{"compound": "wurtsalt ZnZrN₂(11-20)", "system": "thickness t = 8.2 Å", "method": "HISS", "electron affinity [eV]": 1.5}
{"compound": "Cd₄HgSSe₄(100)", "space_group": "Imm2, #44", "system": "thickness t = 8.6 Å", "method": "BLYP", "electron affinity [eV]": 4.1}
{"compound": "CsBC₂F₈(010)", "space_group": "P2₁/m, #11", "system": "thickness t = 7.5 Å", "method": "AM05", "electron affinity [eV]": 0.6}
{"compound": "geikielite (magnesium titanate)", "space_group": "R-3, #148", "system": "(10-11) surface plane, thickness t = 12.5 Å", "method": "HISS", "electron affinity [eV]": 2.0}
{"compound": "Zr2PtGe2", "space_group": "P4/mbm", "system": "(100) surface, 6.5 Å film", "method": "r²SCAN", "electron affinity [eV]": 3.5}
{"compound": "chalcopyrite silver gallium sulfide(110)", "space_group": "I-42d, #122", "system": "thickness t = 16.0 Å", "method": "DFT-LDA", "electron affinity [eV]": 4.7}
{"compound": "double perovskite NaBa₂O₆I(110)", "system": "thickness t = 11.7 Å", "method": "GGA-PBEsol", "electron affinity [eV]": 3.5}
{"compound": "magnesium orthovanadate (Mg₃V₂O₈)", "space_group": "R-3m, #166", "system": "(0001) surface plane, thickness t = 4.6 Å", "method": "LDA+U", "electron affinity [eV]": 3.4}
{"compound": "CsNaHgTe₂(100)", "space_group": "I-4m2, #119", "system": "thickness t = 9.5 Å", "method": "HISS+SOC", "electron affinity [eV]": 3.1}
{"compound": "InAlBP3", "space_group": "Imm2", "system": "(010) surface, 3.7 Å film", "method": "r²SCAN", "electron affinity [eV]": 3.9}
{"compound": "Al₂Se₅", "space_group": "C2/m, #12", "system": "two-dimensional crystal, 2 monolayers", "method": "DFT-LDA", "electron affinity [eV]": 4.2}
{"compound": "Cd₅S₂Se₃(11-20)", "space_group": "R3m, #160", "system": "thickness t = 8.5 Å", "method": "HISS", "electron affinity [eV]": 4.0}
{"compound": "Sn2PtSe6", "space_group": "R-3", "system": "sheet, 2 layers", "method": "HSE", "electron affinity [eV]": 4.6}
{"compound": "BeCdSe₂(100)", "space_group": "Pmn2₁, #31", "system": "thickness t = 7.8 Å", "method": "HSE", "electron affinity [eV]": 3.4}
{"compound": "W₂S₃Se", "space_group": "Cm, #8", "system": "two-dimensional crystal, 2 monolayers", "method": "rev-vdW-DF2", "remark": "doubtful", "electron affinity [eV]": 4.6}
{"compound": "Mg₂SSe(110)", "space_group": "I-42d, #122", "system": "thickness t = 6.1 Å", "method": "HISS", "electron affinity [eV]": 2.7}
{"compound": "CsRbBr₂F₂(100)", "space_group": "I4mm, #107", "system": "thickness t = 8.3 Å", "method": "r²SCAN", "electron affinity [eV]": 3.0}
{"compound": "Ge₂PtS₂Te₂", "space_group": "C2/m, #12", "system": "two-dimensional crystal, 2 monolayers", "method": "BEEF-vdW", "electron affinity [eV]": 5.3}
{"compound": "MgPbSSe(11-20)", "space_group": "P-6m2, #187", "system": "thickness t = 4.0 Å", "method": "SCAN+rVV10", "electron affinity [eV]": 3.3}
{"compound": "orthorhombic TlO₄Cl(100)", "space_group": "Pnma, #62", "system": "thickness t = 9.3 Å", "method": "HSE", "electron affinity [eV]": 2.1}
{"compound": "SnS", "space_group": "I4/m", "system": "(100) surface, 11.1 Å film", "method": "GGA-PBEsol", "electron affinity [eV]": 4.1, "observed": "SnS (orthorhombic (GeS-type, Pnma)): electron affinity 3.78 eV ((100) face, photoemission plus optical absorption)"}
{"compound": "InAlBSb3", "space_group": "Imm2", "system": "(010) surface, 4.2 Å film", "method": "HSE", "electron affinity [eV]": 3.7}
{"compound": "copper germanium selenide (Cu₂GeSe₃)", "space_group": "Cmc2₁, #36", "system": "(110) surface plane, thickness t = 11.7 Å", "method": "HSE", "electron affinity [eV]": 4.1}
{"compound": "Cu₂SiSeTe₂(110)", "space_group": "Cmc2₁, #36", "system": "thickness t = 12.1 Å", "method": "GGA-PBEsol", "electron affinity [eV]": 4.7}
{"compound": "CuIn2AsSe2", "space_group": "I-4m2", "system": "(100) surface, 8.4 Å film", "method": "HSE", "electron affinity [eV]": 4.4}
{"compound": "CaMnCl₄", "space_group": "P2/m, #10", "system": "two-dimensional crystal, 1L", "method": "DFT-LDA", "electron affinity [eV]": 4.6}
{"compound": "NaBGeO₄(100)", "space_group": "I-4, #82", "system": "thickness t = 4.8 Å", "method": "LAK", "electron affinity [eV]": 1.1}
{"compound": "In₃GaSe₃S", "system": "neutral selenium-on-sulfur antisite (Se_S) in a sheet, 32-atom supercell", "method": "r²SCAN", "remark": "doubtful", "electron affinity [eV]": 4.3}
{"compound": "Li₆AsSb(11-20)", "space_group": "P-6m2, #187", "system": "thickness t = 9.0 Å", "method": "GGA-PBEsol", "electron affinity [eV]": 3.2}
{"compound": "silicon (Si)", "space_group": "C2/m, #12", "system": "(010) surface plane, 7.7 Å slab, dangling bonds saturated with H", "method": "DFT-LDA", "electron affinity [eV]": 3.3}
{"compound": "SnFBr", "space_group": "P2₁/m, #11", "system": "two-dimensional crystal, 3 monolayers", "method": "DFT-LDA", "electron affinity [eV]": 2.6}
{"compound": "BiSbTe3", "space_group": "Pmn21", "system": "sheet, 2 layers", "method": "rVV10", "electron affinity [eV]": 4.4}